HSE06 hybrid DFT predicts that a neutral Al vacancy in YAu2Al3 (space group P6/mmm) (54-atom cell) has a density of states within about 0.4 eV of the Fermi level of 0.242 states/eV per atom.
HISS+SOC predicts that the (100) surface of Na2TlPS4 (space group I-42m) (3.5 Å film) has a computed band gap of 2.92 eV.
rev-vdW-DF2 gives a two-dimensional structure of orthorhombic ordered GeS₀.₅Se₀.₅ (space group Pmc2₁) (layer count 1) an ionization potential of 4.79 eV. As measured, GeS0.5Se0.5 (alloy, Pnma) has an ionisation energy of 5.6 eV (XPS).
HSEsol gives trigonal SrMg₂F₆ (11-20) (space group P-31m) (5.2 Å thick) an electron affinity of 1.67 eV.
DFT (PBEsol) gives Fe2Pd12ZnHg (space group I4/mmm) a magnetic moment of 0.52 μB/atom.
DFT-LDA gives tetragonal Rh₈Sn (100) (space group I4/mmm) (8.1 Å thick) a computed band gap of 0.00 eV.
revTPSS gives a Sb_As center (next to 1 As and 3 Re) in cubic Re₃As₇ (space group Im-3m) (1 in every 28 substituted) a density of states within about 0.4 eV of the Fermi level of 0.475 states/eV per atom.
r2SCAN meta-GGA gives orthorhombic ZrNiSi (space group Pnma) a lattice constant a of 6.467 Å, a lattice constant b of 3.798 Å and a lattice constant c of 7.253 Å. In the lab, it shows a = 6.47, b = 3.815, c = 7.263 Å (quoted from experiment, on the paper's own axes).
GW (G0W0 from r²SCAN) gives Ba2BiSbO6 (space group R-3) a computed band gap of 3.09 eV.
r2SCAN meta-GGA gives Na3GaI4 (space group I4/mmm) a volume of 34.4 Å³/atom.
optPBE-vdW gives monoclinic Zr₃FeCu (100) (space group C2/m) (15.7 Å thick) a work function of 3.20 eV.
r2SCAN meta-GGA gives rhombohedral PbCdSTe (11-20) (space group R3m) (6.3 Å thick) an ionization potential of 5.24 eV.
SCAN+rVV10 gives tetragonal Sc₄TiN₅ (space group I4/mmm) a density of states within about 0.4 eV of the Fermi level of 0.155 states/eV per atom.
HSE06 hybrid DFT predicts that a P_V center in tetragonal zircon BVO (12.5% P substitution) has a computed widest gap near the Fermi level of 4.103 eV and a computed gap between filled and empty levels of 4.103 eV.
r2SCAN meta-GGA gives a neutral Cᵢ center in cubic Sr₃LaFe₄O₁₂ (space group Im-3m) (simulation box of 40 atoms) a density of states within about 0.4 eV of the Fermi level of 0.248 states/eV per atom, a spin polarisation near the Fermi level of -36.40 % and a largest spin moment on one atom of 3.685 μB.
DFT (PBEsol) predicts that monoclinic TaV₅C₄ (100) (space group C2/m) (18.4 Å thick) has a surface energy of 2.63 J/m2.
AM05 predicts that trigonal SrLa₃Al₈ (space group P3m1) has a density of states within about 0.4 eV of the Fermi level of 0.615 states/eV per atom.
r2SCAN meta-GGA gives LiThNSe (space group R-3m) a lattice constant a of 4.075 Å and a lattice constant c of 31.90 Å.
HSE06 hybrid DFT gives an I_Te center in orthorhombic ordered PbS₀.₅Se₀.₂₅Te₀.₂₅ (space group Pmm2) (1 in every 4 substituted) a computed widest gap near the Fermi level of 0.703 eV and a computed gap between filled and empty levels of 0.000 eV.
PET-MAD-S 1.6 (machine-learned potential) gives hexagonal CsSnBi (space group P6₃mc) a shear modulus (Hill average) of 10.81 GPa, a Young's modulus (Hill average) of 27.01 GPa, an elastic constant C11 of 31.07 GPa, an elastic constant C12 of 11.60 GPa, an elastic constant C13 of 11.40 GPa and an elastic constant C33 of 30.47 GPa.
r2SCAN meta-GGA predicts that tetragonal Y₅AuCu₄ (space group P4/mmm) has a volume of 21.3 Å³/atom.
DFT-LDA predicts that monoclinic TiSnSe₄ (space group C2/m) (remark: doubtful: it includes the strain energy of another functional's geometry) has a formation energy of -0.64 eV/atom.
DFT (PBEsol) predicts that a neutral P_B center (next to 3 N and 1 P) in orthorhombic B₃N₂P (space group C222) (simulation box of 24 atoms) has a computed widest gap near the Fermi level of 1.231 eV and a computed gap between filled and empty levels of 1.231 eV.
r2SCAN meta-GGA gives the (110) surface of Al2Se3 (space group Imm2) (14.5 Å film) a surface energy of 0.45 J/m2.